Ba1 In2 O4 (P6₃22) | DFT-LDA | volume per atom: 18.3 A^3/atom [lab value: Ba1 In2 O4 (P21/c): volume = 14.68 Å³/atom (diffraction)]
K2 S1 Sb1 Sc1 Te3 (Pm), -2.4% uniaxial strain along [001] | DFT (PBEsol) | volume per atom: 30.5 A^3/atom